First-principles data

- Pb₂Si₃C₂Ge₃ in R3m: PBEsol density of states within about 0.2 eV of the Fermi energy 0.211 states/eV per atom
- VMoN₂ in P3̄m1: vdW-DF-cx density of states within about 0.2 eV of the Fermi energy 0.485 states/eV per atom, mean Fermi speed 4.860 10⁵ m/s
- TiNb3Co4 in P4/mmm, +2% biaxial strain in the (001) plane: PBE density of states within about 0.2 eV of the Fermi energy 1.074 states/eV per atom, spin polarization around the Fermi energy 21.00 %, maximum local spin moment 1.275 μB, ΔE vs. the undeformed cell 8.217 meV atom⁻¹, mean in-plane stress σ_∥ (positive = tensile) 4.006 GPa
- Pt₃Ni₃Sb₂ in P4̄m2: PBEsol density of states within about 0.2 eV of the Fermi energy 0.896 states/eV per atom
- HfZr₃N₄ in C2/m, -2% uniaxial strain along [100]: PBE density of states within about 0.2 eV of the Fermi energy 0.326 states/eV per atom, ΔE vs. the undeformed cell 4.976 meV atom⁻¹, uniaxial stress (tension positive) -6.488 GPa
- ZrWN2 in R-3m: PBE+rVV10L density of states within about 0.2 eV of the Fermi energy 0.469 states/eV per atom, mean Fermi speed 6.038 10⁵ m/s
- ZrNi3GeSi3 in Pm: r²SCAN density of states within about 0.2 eV of the Fermi energy 0.363 states/eV per atom
- InBAs₂ in P4̄m2, +3% biaxial strain in the (001) plane: PBE density of states within about 0.2 eV of the Fermi energy 0.049 states/eV per atom, ΔE vs. the undeformed cell 13.53 meV atom⁻¹, mean in-plane stress σ_∥ (positive = tensile) 3.337 GPa
- Si₅Ge₃Sn₂ in R3m, -2.4% uniaxial strain along [0001]: optB86b-vdW density of states within about 0.2 eV of the Fermi energy 0.042 states/eV per atom
- TaNb3As2P2 in Cm, +2% biaxial strain in the (001) plane, other dimensions held: r²SCAN (remark: doubtful) density of states within about 0.2 eV of the Fermi energy 0.156 states/eV per atom
- RuNiSi₄ in R3̄m: WC density of states within about 0.2 eV of the Fermi energy 0.345 states/eV per atom
- Ag₆InSn in P4/mmm, +2% biaxial strain in the (100) plane, other dimensions held: PBE (remark: doubtful) density of states within about 0.2 eV of the Fermi energy 0.289 states/eV per atom
- hcp cobalt metal in P6₃/mmc, +1.6% biaxial strain in the (0001) plane, other dimensions held: PBEsol density of states within about 0.2 eV of the Fermi energy 0.844 states/eV per atom, spin polarization around the Fermi energy -64.01 %, maximum local spin moment 1.693 μB, mean in-plane stress σ_∥ (positive = tensile) 8.553 GPa; vs expt.: unstrained Co (P63/mmc): ordered moment 1.71 μB (powder, for Co)
- CoZnOS in P3m1, +2.4% biaxial strain in the (0001) plane: PBE density of states within about 0.2 eV of the Fermi energy 0.210 states/eV per atom, mean Fermi speed 1.364 10⁵ m/s, spin polarization around the Fermi energy -91.32 %, maximum local spin moment 2.599 μB
- NaLaAl₂Ge₂ in Pmm2: PBE density of states within about 0.2 eV of the Fermi energy 0.371 states/eV per atom
- copper thiogallate in P3m1: PBEsol (remark: doubtful) density of states within about 0.2 eV of the Fermi energy 0.103 states/eV per atom
- PtNi₂Al₃ in Fmm2, +2.4% uniaxial strain along [100], other dimensions held: r²SCAN density of states within about 0.2 eV of the Fermi energy 0.375 states/eV per atom, ΔE vs. the undeformed cell 6.002 meV atom⁻¹, uniaxial stress (tension positive) 5.895 GPa
- tetragonal SrNbO₃: RPBE density of states within about 0.2 eV of the Fermi energy 0.258 states/eV per atom
- sodium hyperoxide in P4₂/mnm: PBEsol density of states within about 0.2 eV of the Fermi energy 1.579 states/eV per atom
- CuSbCl₂I₂ in P3m1, at 3 GPa: PBE+D4 density of states within about 0.2 eV of the Fermi energy 0.653 states/eV per atom
- Mo₃MnN₄ in P2/m: PBEsol density of states within about 0.2 eV of the Fermi energy 0.576 states/eV per atom, spin polarization around the Fermi energy 0.83 %, maximum local spin moment 1.420 μB
- PbSiGe₂ in R3m, on the lattice of SnSiGe2: PBE density of states within about 0.2 eV of the Fermi energy 0.137 states/eV per atom
- copper(I) gallium oxide in Cmc2₁, -0.75% biaxial strain in the (001) plane: PBE density of states within about 0.2 eV of the Fermi energy 0.383 states/eV per atom
- IrPt₃Ge₂Si₂ in Pm: revPBE density of states within about 0.2 eV of the Fermi energy 0.280 states/eV per atom